First-principles data

1. trigonal Ti₄W₂N₇ in P3̄m1, spin-paired calculation: r2SCAN volume 10.3 Å³ per atom
2. triclinic CaMn₈Fe₁₅O₃₂ in P1̄: r2SCAN+U net magnetic moment 0.79 μB per atom
3. monoclinic LiAsSe₂ in Cc: an optimally tuned hybrid with spin-orbit coupling computed band gap 1.24 eV [experiment: band gap 1.11 eV (powder)]
4. triclinic CaAg₂WS₄ in P1̄: r2SCAN density 5.67 g/cm³, energy above competing phases 44 meV/atom, cohesive energy 4.41 eV/atom
5. tetragonal Cr₂Th₃N₆ in I4/mmm: r2SCAN density 10.15 g/cm³, cohesive energy 6.35 eV/atom, states at Fermi level 0.237 per eV per atom
6. cubic FeGa₄ in Im3̄m: r2SCAN net magnetic moment 0.37 μB per atom
7. hexagonal LaNiSb in P6₃/mmc: r2SCAN shear modulus 34 GPa, Young's modulus 91 GPa
8. Sn3Se7 in P-3m1: r2SCAN+rVV10 formation energy -0.27 eV per atom
9. cubic antimony(III) oxide: diffusion Monte Carlo on cohesion (with LDA's fixed nodes) cohesive energy by diffusion Monte Carlo 4.13 eV per atom [experiment: Sb2O3 (phase not stated): cohesive energy 4.14 eV per atom (heats of formation)]
10. rhombohedral Fe₃Co₄ in R3̄: r2SCAN net magnetic moment 2.33 μB per atom
11. Cs3CaInSn3 in Pnma: HSE06 computed least direct gap 1.20 eV, computed band gap with spin-orbit coupling 1.19 eV
12. monoclinic Sc₂O₂(SeO₃) in P2₁/c, spin-paired calculation: r2SCAN+rVV10 volume 14.7 Å³ per atom
13. C14 LuRu₂, double counting: fixed, kelvin: 600: PBEsol+DMFT at 600 K with a fixed double counting magnetic ions' share of the states at the poorer edge of the gap by DMFT, taken as 0 if there is no gap or a wide band sets it 0.00 %
14. hexagonal Ti₂CuAl₃ in P6₃/mmc: r2SCAN density 4.41 g/cm³, cohesive energy 4.45 eV/atom, states at Fermi level 0.448 per eV per atom
15. tetragonal aluminum nitride (AlN) in P4₂/mnm: GW (G₀W₀@r2SCAN) computed band gap 6.00 eV [experiment: AlN (2H, P63mc): band gap 6.2 eV (300 K)]
16. monoclinic GeBO₂ in C2, compare: mixture: PBEsol volume in PBEsol 14.90 Å³ per atom, formation energy in PBEsol -1.734 eV per atom
17. GdTaB4 in P6/mmm, compare: mixture: BEEF-vdW formation energy in BEEF-vdW -0.703 eV per atom, spread of the formation energy over BEEF-vdW's ensemble 0.092 eV per atom, spread of the energy above the mixture of its competing phases 36 meV per atom, share of the ensemble in which it lies below the mixture of its competing phases 89 %
18. trigonal Mg₅P₂Te₂ in P3̄m1: r2SCAN+rVV10 computed least direct gap 2.34 eV
19. monoclinic Mg₂NbN₃ in Cc: DD-r2SCANH with spin-orbit coupling computed band gap 2.68 eV
20. triclinic MgV₄O₁₀ in P1̄: r2SCAN+U volume 12.1 Å³ per atom
21. orthorhombic Li₃NbO₃ in Pmn2₁: r2SCAN computed band gap 1.52 eV
22. tetragonal WMn₄SiB₂ in I4/mcm, (105) facet: r2SCAN surface energy 2.27 J/m²
23. Zr7B8N3 in P-3m1: r2SCAN bulk modulus 248 GPa
24. Cs5ZrTiF13 in P3m1: HSE06 computed least direct gap 4.71 eV